DFT results

Q: What does LDA give for monoclinic Ga2AlB2Sb5 [No. 8] (remark: doubtful: it includes the strain energy of another functional's geometry)?
A: The ΔEf is 0.19 eV/atom.

Experiment gives Ta2Al3 (phase not stated) a formation enthalpy of -94.6 kJ/mol, or -0.196 eV/atom (298 K, Knudsen effusion mass spectrometry).
Q: What does PBEsol give for orthorhombic Ta2Al3 [No. 43]?
A: The ΔEf is -0.20 eV/atom.

Q: What does SCAN give for orthorhombic K2Ca2IBr5 [No. 38] (remark: doubtful: it includes the strain energy of another functional's geometry)?
A: The ΔEf is -2.24 eV/atom.

Task: estimate the HSE06 result for trigonal Nb5TiCN5 [No. 156] (remark: doubtful: it includes the strain energy of another functional's geometry).
Answer: ΔEf -1.15 eV/atom

Q: What does r2SCAN give for orthorhombic Ga2AlAsP4 [No. 38]?
A: The ΔEf is -0.25 eV/atom.

Q: What does PBEsol give for rhombohedral BaAg2Al [No. 166]?
A: The ΔEf is -0.25 eV/atom.

Q: What does PBEsol give for rhombohedral Ge7Si9 [No. 160]?
A: The ΔEf is 0.01 eV/atom.

Task: estimate the PET-OMat-S (machine-learned potential) result for rhombohedral In4Al3As2Bi5 [No. 160].
Answer: ΔEf 0.01 eV/atom

Q: What does OFR2 give for tetragonal ScZrGe2As2 [No. 99]?
A: The ΔEf is -0.72 eV/atom.

Q: What does revTPSS give for orthorhombic Zn2N [No. 58] (remark: doubtful: it includes the strain energy of another functional's geometry)?
A: The ΔEf is 0.36 eV/atom.

Task: estimate the AM05 result for orthorhombic KCuSe [No. 63].
Answer: ΔEf -0.62 eV/atom

Q: What does WC give for SrZn2Al2 [I4/mmm]?
A: The ΔEf is -0.30 eV/atom.

In the lab, HfTiO4 (orthorhombic alpha-PbO2 type, disordered, Pbcn) shows a formation enthalpy of -3.513 eV/atom (powder, 298 K, oxide-melt solution calorimetry with tabulated oxide enthalpies).
Q: What does OFR2 give for tetragonal HfTiO4 [No. 109] (remark: doubtful: it includes the strain energy of another functional's geometry)?
A: The ΔEf is -3.40 eV/atom.

Q: What does LDA give for Mo4RhPt3 [Amm2] (remark: doubtful: it includes the strain energy of another functional's geometry)?
A: The ΔEf is -0.33 eV/atom.

Q: What does r2SCAN-L give for tetragonal HfTaNb [No. 107]?
A: The ΔEf is 0.06 eV/atom.

Q: What does HSE06 give for La6Al3ZnCd2 [Cmmm]?
A: The ΔEf is -0.41 eV/atom.